DFT results

When double perovskite MoNiBa₂O₆ (under 4 GPa) is calculated with SevenNet-0 (machine-learned potential), the mean atomic volume is 13.2 Å^3/atom. As measured, MoNiBa2O6 (Fm-3m) at ambient pressure has a volume of 13.03 Å³/atom (diffraction).

When RhPd2 (C2/m) (-2.25% uniaxial strain along [100]) is calculated with PET-MAD-S 1.6 (machine-learned potential), the mean atomic volume is 14.4 Å^3/atom.

We ran r2SCAN on ScAlIn2O6 (R3) (+2.4% biaxial strain in the (10-10) plane) and found that its mean atomic volume is 11.6 Å^3/atom.

We ran MACE-MPA-0 (machine-learned potential) on InSc₃O₆ (No. 146) and found that its mean atomic volume is 12.3 Å^3/atom.